formula & space group & theory & mean atomic volume [Å^3/atom] & lab value \\
\hline
Ta$_2$VW$_5$ & I4/mmm & r2SCAN & 16.0 & - \\
C5H5NICl & P-1 & r2SCAN+rVV10 & 13.5 & volume 14.42 Å³/atom (295 K, diffraction) \\